Computed values

Compound  Symmetry  Case  Theory  Remark  Result  experimental value
rhombohedral RbCrS2  R3m, rhombohedral  -2% isotropic strain within the (10-10) plane  revTPSS  -  maximum local spin moment 2.986 μB  -
trigonal SrRuTeO6  P312, trigonal  uniaxially strained by -0.8% along [0001]  BEEF-vdW  -  maximum local spin moment 1.473 μB; strain energy per atom 0.354 meV atom⁻¹; σ (uniaxial, tension positive) -0.692 GPa  -
monoclinic Pb4ZnCuO6  C2/m, monoclinic  -  hybrid DFT (HSE06)  -  maximum local spin moment 0.628 μB  -
rhombohedral VGaF6  R-3, rhombohedral  -  TM  -  maximum local spin moment 1.830 μB  -
rhombohedral MgFeF6  R-3, rhombohedral  +2.4% isotropic strain within the (0001) plane  hybrid DFT (HSE06)  -  maximum local spin moment 3.578 μB  -
orthorhombic Ca2CoO3  Immm, orthorhombic  -  hybrid DFT (HSE06)  -  maximum local spin moment 0.934 μB  -
cubic Cs2KCuF6  Fm-3m, cubic  -0.8% isotropic strain within the (111) plane  HSE12  -  maximum local spin moment 1.352 μB; strain energy per atom 0.441 meV atom⁻¹; direction-averaged in-plane stress σip (positive for tension) -0.489 GPa  -
rhombohedral molybdenum trichloride  R-3c, rhombohedral  -  DFT (r2SCAN)  -  maximum local spin moment 2.141 μB  -
triclinic LiFeCl6  P-1, triclinic  with the lattice vectors of LiRuCl6  optPBE-vdW  -  maximum local spin moment 2.157 μB  -
rhombohedral MnHfBr6  R-3, rhombohedral  -  DFT (LDA)  -  maximum local spin moment 4.324 μB  -
orthorhombic Ca3Fe2O5  Immm, orthorhombic  -  hybrid DFT (HSE06)  -  maximum local spin moment 3.513 μB  -
tetragonal LuFeNO  P4/mmm, tetragonal  -  hybrid DFT (HSE06)  -  maximum local spin moment 3.558 μB  -
rhombohedral KFeO3  R3, rhombohedral  -  DFT (r2SCAN)  -  maximum local spin moment 2.427 μB  -
rhombohedral erbium oxyfluoride  -  -  DFT-PBEsol  -  maximum local spin moment 2.874 μB  -
chalcopyrite AgFeSe2  I-42d, tetragonal  -  mTASK  -  maximum local spin moment 3.821 μB  -
rhombohedral MgMnC2O6  R-3, rhombohedral  -  SOGGA11  -  maximum local spin moment 4.604 μB  -
CeZrPd2Sb2  C2/m  +1.5% uniaxial strain along [11-20]  DFT-PBEsol  -  maximum local spin moment 0.709 μB; strain energy per atom 1.868 meV atom⁻¹; σ (uniaxial, tension positive) 1.903 GPa  -
MnFeNiGa  F-43m  at 2.5 GPa  hybrid DFT (HSE06)  doubtful: the run may have ended in a false, metastable or unconverged electronic or spin state  maximum local spin moment 3.925 μB  -
cubic vanadium disulfide  Pa-3, cubic  with the lattice vectors of MnS2  r2SCAN+rVV10  -  maximum local spin moment 2.250 μB  -
trigonal Li3CeBi2  P-3m1, trigonal  +1.5% biaxial strain parallel to (10-10), zero out-of-plane strain  DFT (LDA)  -  maximum local spin moment 0.934 μB  -
rhombohedral ScSbNi2O6  R3, rhombohedral  -0.5% isotropic strain within the (11-20) plane  EV93  not the ground state  maximum local spin moment 1.606 μB  unstrained ScSbNi2O6 (trigonal corundum-related Ni3TeO6 type, R3): ordered moment 1.87 μB (for Ni, 1.7 K, neutron powder diffraction)
tetragonal CuAgCoBr4  I-4, tetragonal  uniaxially strained by +3% along [110]  SOGGA  -  maximum local spin moment 2.272 μB; strain energy per atom 1.161 meV atom⁻¹; σ (uniaxial, tension positive) 0.511 GPa  -
orthorhombic MnHgS2  Pmc21, orthorhombic  -  hybrid DFT (HSE06)  not the ground state  maximum local spin moment 4.506 μB  -
orthorhombic Mg4MnSe2Te3  Imm2, orthorhombic  -  DFT (LDA)  not the ground state  maximum local spin moment 4.213 μB  -